Computed values

formula & space group & system & measured & functional & remark & work function [eV] \\
\hline
CSi$_{3}$(11$\bar{2}$0) & P3m1, #156 & thickness t = 5.1 Å & - & DFT (PBEsol) & - & 5.19 \\
zirconium nitride (ZrN) & P6$_{3}$/mmc, #194 & (10$\bar{1}$0) surface, thickness t = 8.2 Å & ZrN (Fm-3m): work function 3.9 eV & DFT (PBEsol) & - & 3.44 \\
ordered YAlGe$_{0.5}$Si$_{0.5}$(010) & Amm2, #38 & thickness t = 8.0 Å & - & DFT (PBE) & - & 3.26 \\
Bi2TeSe & R-3m & (11-20) surface, 7.0 Å film & - & DFT (PBEsol) & - & 4.42 \\
zirconium niobium nitride (Zr$_{2}$NbN$_{3}$) & P$\bar{3}$m1, #164 & (10$\bar{1}$0) surface, thickness t = 11.0 Å & - & optB88-vdW & - & 4.03 \\
L10 CoPt(110) & P4/mmm, #123 & thickness t = 9.5 Å & - & DFT (r2SCAN) & - & 5.02 \\
Bi$_{2}$InSbS$_{2}$Te$_{4}$ & - & neutral Bi$_{Te}$ center (site 4 of 4) in a sheet, 20 atoms per supercell & - & revPBE+D3(BJ) & doubtful & 4.83 \\
cobalt hafnium silicide (Co$_{2}$HfSi$_{2}$) & I4/mmm, #139 & (100) surface, thickness t = 9.3 Å & - & optB86b-vdW & - & 4.73 \\
titanium niobium germanide (TiNbGe$_{4}$) & F222, #22 & (110) surface, thickness t = 4.4 Å & - & DFT (PBE) & - & 4.13 \\
CrB-type VB(001) & Cmcm, #63 & thickness t = 4.5 Å & - & DFT (PBEsol) & - & 4.23 \\
SnSTe & - & sheet & - & DFT (PBEsol) & doubtful & 5.49 \\
CdMnSSe(11$\bar{2}$0) & R3m, #160 & thickness t = 7.6 Å & - & DFT-LDA & not the ground state & 4.56 \\
WAsBr & P6$_{3}$mc, #186 & two-dimensional (2D) nanosheet, 3 ML & - & r²SCAN+rVV10 & doubtful & 6.05 \\
NbSSe & - & Bi$_{Nb}$ center in a sheet, doped with 25% bismuth & - & DFT (PBEsol) & doubtful & 5.68 \\
lithium iron phosphide (LiFeP) & P4/nmm, #129 & (100) surface, thickness t = 5.5 Å & - & DFT (PBEsol) & doubtful & 4.33 \\
hafnium tin selenide (HfSnSe$_{4}$) & P2/m, #10 & two-dimensional (2D) nanosheet, 2 ML & - & DFT-LDA & - & 6.16 \\
CdGeSe$_{2}$ & R3m, #160 & two-dimensional (2D) nanosheet, 2 ML & - & DFT (r2SCAN) & doubtful & 6.16 \\
CuNi3Sn2 & Immm & (001) surface, 12.8 Å film & - & DFT (PBEsol) & - & 4.38 \\
titanium silicide (TiSi) & Cmmm, #65 & (100) surface, thickness t = 5.4 Å & - & DFT (PBEsol) & - & 3.99 \\
ruthenium oxide (RuO$_{2}$) & - & (100)-cut slab, ≈11 Å thick, O → Se substitution at the outermost O sites & - & DFT (PBEsol) & - & 5.05 \\
WMoS2Te2 & - & V substituting for Mo in a sheet, under +2.4% of biaxial strain in its plane, 16.7% V & - & DFT-LDA & - & 5.29 \\
Au(100) & I4/mmm, #139 & thickness t = 11.9 Å & Au (Fm-3m): work function 5.22 eV ((100) face) & DFT-LDA & - & 5.29 \\
tin lead germanide (SnPbGe$_{2}$) & R3m, #160 & (11$\bar{2}$0) surface, thickness t = 8.9 Å & - & DFT-LDA & - & 4.41 \\
rhombohedral Sb(0001) & - & thickness t = 7.4 Å & Sb (R-3m): work function 4.7 eV & PBEsol+SOC & doubtful: the k-mesh, or the interpolation on it, may be too coarse & 4.37 \\
tantalum vanadium phosphide (TaVP$_{2}$) & Imm2, #44 & (100) surface, thickness t = 4.9 Å & - & DFT (PBE) & - & 4.64 \\
NbW$_{3}$ intermetallic & Cmmm, #65 & (010) surface, thickness t = 9.0 Å & - & DFT (PBEsol) & - & 4.77 \\
Nb3Mo4 & C2/m & (001) surface, 7.1 Å film & - & PBE+rVV10L & - & 3.75 \\
NiAl intermetallic & P2$_{1}$3, #198 & (001) surface, thickness t = 4.6 Å & NiAl (CsCl structure (B2), Pm-3m): work function 4.81 eV ((110) face, photoemission low-energy cutoff) & DFT (PBE) & - & 4.49 \\
4Hb-TaSe$_{2}$ & - & two-dimensional (2D) nanosheet, 2 ML & - & DFT-LDA & doubtful & 5.76 \\
CoGa$_{2}$ intermetallic & P4/mmm, #123 & (001) surface, thickness t = 11.4 Å & - & DFT (PBE) & - & 4.17 \\
Nb$_{2}$WMo$_{2}$ intermetallic & R$\bar{3}$m, #166 & (0001) surface, thickness t = 9.2 Å & - & DFT (PBEsol) & - & 4.00 \\
Ni$_{2}$PClBr$_{2}$ & Pmm2, #25 & two-dimensional (2D) nanosheet, 2 ML & - & PBE+D3(BJ) & doubtful & 5.57 \\